Simulation summary

Crystal  Symmetry  System  Functional  Volume [Å³ per atom]  experimental value
PtRh₃Al  Imm2  -  vdW-DF-cx  13.9  -
UCuSn  P6₃/mmc  +2% biaxial strain in the (0001) plane  CHGNet 0.3.0 (machine-learned potential)  19.7  -
In₃Al₂P₃As₂  R3m  -  DFT-PBEsol  24.4  -
Pd₂CuSn  Fm3̄m  at 4 GPa  optPBE-vdW  15.6  -
WTeO₆  P3  -  DFT-PBEsol  12.3  -
Ta  Fd-3m  -  HSEsol  18.0  Ta (P-421m): volume 18.41 Å³/atom (diffraction)
PtPd₃P  C2/m  -1% biaxial strain in the (001) plane  DFT-r2SCAN  15.0  -
Pb₂Sn₂S₃Te  Pmm2  -  BEEF-vdW  29.5  -
PbZnSeTe  P3m1  -  DFT-PBEsol  31.4  -
Ti2SiSbTe2  P-4m2  -  rVV10  21.5  -
Ca₂Pt₂Al  Immm  -  BLYP  22.4  -
Y₂Fe₂In  Cmmm  +1.6% biaxial strain in the (010) plane  DFT-PBEsol  20.4  -
PbGe4O9  C2  -  DFT-PBEsol  12.8  volume 12.59 Å³/atom (diffraction)
VHf₂TaSi₄  Pmmm  at 6 GPa  PET-MAD-S 1.6 (machine-learned potential)  15.2  -
Pt₂Cu₃Ag₂  R3m  -  PET-OMAD-S (machine-learned potential)  14.0  -
AgF₂H  R3̄m  +1% biaxial strain in the (0001) plane  DFT (LDA)  13.3  -
ThRhAs  F-43m  -  SevenNet-l3i5 (machine-learned potential)  23.1  -
Hg₅ZnS₂Te₄  P3m1  -1% uniaxial strain along [1-100]  SOGGA  29.8  -
ZrRhGa  P6̄2m  -  SevenNet-l3i5 (machine-learned potential)  17.2  -
CuAl2-type iron digermanide  -  +0.75% uniaxial strain along [001]  PET-OMat-S (machine-learned potential)  14.6  -
ZrGeTe4  Cmc21  at 1.5 GPa  r²SCAN+rVV10  28.6  ZrGeTe4 (Cmc21) at ambient pressure: volume 29.04 Å³/atom (150 K, diffraction)
ZnHgAs₂P₂  P1  C2 order with 67% unlike pairs  DFT-PBEsol  21.4  -
CeAu₆Si₂  P4/mmm  -  DFT-r2SCAN  18.3  -
Mn₂CoPt₂Cu₃  Amm2  -  DFT-PBEsol  12.6  -